compound  space group  case  theory  remark  result  experiment
TaPt₂Pd  Pmmn, no. 59  -  r²SCAN  -  R at 589 nm 53.90 %; real refractive index (589 nm) 4.458; k at 589 nm 2.982; real refractive index (193 nm) 1.252; k at 193 nm 2.270  -
Ca₂ZnSn  Fm3̄m, no. 225  cell parameters taken from Ca₂HgSn  r²SCAN  -  R at 589 nm 60.29 %; real refractive index (589 nm) 1.992; k at 589 nm 3.334; real refractive index (193 nm) 0.625; k at 193 nm 1.533  -
Co₄N  Pm3̄m, no. 221  external pressure of 4 GPa  vdW-DF2  -  R at 589 nm 56.81 %; real refractive index (589 nm) 2.547; k at 589 nm 3.318; real refractive index (193 nm) 0.945; k at 193 nm 1.816  -
LaIr₃B  Pm3̄m, no. 221  -  mBEEF  -  R at 589 nm 48.84 %; real refractive index (589 nm) 4.011; k at 589 nm 2.499; real refractive index (193 nm) 1.596; k at 193 nm 2.573  -
CuGa₂Te₄  P4̄2m, no. 111  -  r²SCAN  -  R at 589 nm 25.29 %; real refractive index (589 nm) 2.954; real refractive index (193 nm) 1.715; k at 193 nm 2.077  -
Pb₂MgSnS₄  Pmm2, no. 25  -  r²SCAN  -  R at 589 nm 40.30 %; real refractive index (589 nm) 4.090; k at 589 nm 1.223; real refractive index (193 nm) 1.346; k at 193 nm 1.657  -
Ta₂TiWCo₈  P4̄m2, no. 115  external pressure of 6 GPa  GGA-PBEsol  -  R at 589 nm 63.63 %; real refractive index (589 nm) 2.698; k at 589 nm 4.000; real refractive index (193 nm) 1.266; k at 193 nm 2.518  -
CaCu₄SbAs  Cmmm, no. 65  external pressure of 12 GPa  GGA-PBEsol  -  R at 589 nm 53.18 %; real refractive index (589 nm) 3.481; k at 589 nm 3.108; real refractive index (193 nm) 1.573; k at 193 nm 1.986  -
Zn2SeTe  Pmmn  -  r²SCAN  -  R at 589 nm 33.64 %; real refractive index (589 nm) 3.719; k at 589 nm 0.387; real refractive index (193 nm) 1.130; k at 193 nm 2.087  -
NbAg₃  P4/nmm, no. 129  uniaxially strained by -0.5% along [001]  r²SCAN  -  R at 589 nm 66.74 %; real refractive index (589 nm) 2.089; k at 589 nm 3.948; real refractive index (193 nm) 1.047; k at 193 nm 1.774  -
MnPt₆In  P4/mmm, no. 123  +3.6% shear, axes [110] and [001]  r²SCAN  -  R at 589 nm 59.87 %; real refractive index (589 nm) 3.407; k at 589 nm 3.813; real refractive index (193 nm) 1.623; k at 193 nm 1.742  -
Ir₈Te₅S₇  P1, no. 1  -  GGA-PBEsol  -  R at 589 nm 49.61 %; real refractive index (589 nm) 4.258; k at 589 nm 2.481; real refractive index (193 nm) 1.807; k at 193 nm 2.111  -
CaPdAl₆  P4/mmm, no. 123  -  revTPSS  -  R at 589 nm 61.96 %; real refractive index (589 nm) 3.789; k at 589 nm 4.112; real refractive index (193 nm) 0.737; k at 193 nm 1.875  -
MnGaNO  Pca21  on the lattice of ZnGaNO  r²SCAN  doubtful  R at 589 nm 14.85 %; k at 589 nm 0.121  -
ε-Fe2N-type W₂C  -  -  AM05  -  R at 589 nm 52.82 %; real refractive index (589 nm) 3.439; k at 589 nm 3.075; real refractive index (193 nm) 2.166; k at 193 nm 2.340  -
In₃Ga₅N₇Sb  Pm, no. 6  -  r²SCAN  -  R at 589 nm 23.92 %; real refractive index (589 nm) 2.669; k at 589 nm 0.755; real refractive index (193 nm) 1.985; k at 193 nm 1.292  -
Ti2Co3Ni2Al3  P4mm  -  r²SCAN  doubtful  R at 589 nm 44.14 %; real refractive index (589 nm) 3.227; k at 589 nm 2.289; real refractive index (193 nm) 1.669; k at 193 nm 2.247  -
Ir₂HgGa  Fm3̄m, no. 225  -  r²SCAN  doubtful  R at 589 nm 45.93 %; real refractive index (589 nm) 2.895; k at 589 nm 2.499  -
Hg3BiI3  Pm  -4.5% uniaxial strain along [010]  GGA-PBEsol  -  R at 589 nm 35.68 %; real refractive index (589 nm) 3.288; real refractive index (193 nm) 1.447; k at 193 nm 1.682  -
Nb2MoWSe8  Pm  -2% biaxial strain in the (001) plane  r²SCAN+D3(BJ)  doubtful: the cells may differ in a second way, such as a distortion that only some of them made, so their differences needn't come from the stated change  R at 589 nm 35.93 %; real refractive index (589 nm) 3.928; k at 589 nm 0.488; real refractive index (193 nm) 1.768; k at 193 nm 2.207  -
ScAl₄N₅  Immm, no. 71  -1.2% biaxial strain parallel to (001)  HSE  -  R at 589 nm 15.97 %; real refractive index (589 nm) 2.331; k at 589 nm 0.000; real refractive index (193 nm) 2.789; k at 193 nm 0.609  Al0.8Sc0.2N (wurtzite, P63mc): refractive index 2.124 (film, at 1550 nm, in the basal plane, prism coupling)
D022 NbAl₃  -  -  r²SCAN  -  R at 589 nm 53.47 %; real refractive index (589 nm) 4.766; k at 589 nm 2.779; real refractive index (193 nm) 1.547; k at 193 nm 3.366  -
PbBeZn₂Te₄  P3m1, no. 156  -  GGA-PBEsol  -  R at 589 nm 34.62 %; real refractive index (589 nm) 3.817; k at 589 nm 0.389; real refractive index (193 nm) 1.191; k at 193 nm 2.246  -
Pt₄NiCu₅  P4/mmm, no. 123  -1% biaxial strain parallel to (001)  r²SCAN  -  R at 589 nm 66.66 %; real refractive index (589 nm) 2.065; k at 589 nm 3.922; real refractive index (193 nm) 1.337; k at 193 nm 1.695  -
AgNiS₂  P6₃/mmc, no. 194  +0.75% biaxial strain parallel to (0001)  GGA-PBEsol  -  R at 589 nm 51.04 %; real refractive index (589 nm) 2.777; k at 589 nm 2.902; real refractive index (193 nm) 1.532; k at 193 nm 0.955  -
Pb3SnSe3Te  Amm2  -3% biaxial strain in the (001) plane  AM05  -  R at 589 nm 64.57 %; real refractive index (589 nm) 5.666; k at 589 nm 4.419; real refractive index (193 nm) 1.297; k at 193 nm 1.429  -
Hf3NbAl12  Im-3m  -  r²SCAN  -  R at 589 nm 49.55 %; real refractive index (589 nm) 2.453; k at 589 nm 2.744; real refractive index (193 nm) 1.191; k at 193 nm 2.876  -
Ti₂Ag₅  I4/mmm, no. 139  -  MS-B86bl  -  R at 589 nm 73.30 %; real refractive index (589 nm) 2.030; k at 589 nm 4.608; real refractive index (193 nm) 0.961; k at 193 nm 1.748  -
Ta8SeS3  I4mm  -  r²SCAN+rVV10  -  R at 589 nm 51.01 %; real refractive index (589 nm) 2.658; k at 589 nm 2.885; real refractive index (193 nm) 2.032; k at 193 nm 2.539  -
Mo₂Ru  I4/mmm, no. 139  -  r²SCAN  -  R at 589 nm 59.04 %; real refractive index (589 nm) 3.315; k at 589 nm 3.709; real refractive index (193 nm) 1.019; k at 193 nm 3.273  -
SbTeSe3  P21/m  at 1.5 GPa  OFR2  doubtful: the cell's symmetry or starting geometry may have kept it from a lower structure  R at 589 nm 43.38 %; real refractive index (589 nm) 3.094; k at 589 nm 2.257; real refractive index (193 nm) 1.107; k at 193 nm 1.582  -
WNi₃  P6₃/mmc, no. 194  +3.6% biaxial strain parallel to (112̄0)  GGA-PBEsol  -  R at 589 nm 66.45 %; real refractive index (589 nm) 4.562; k at 589 nm 4.843; real refractive index (193 nm) 1.027; k at 193 nm 2.112  -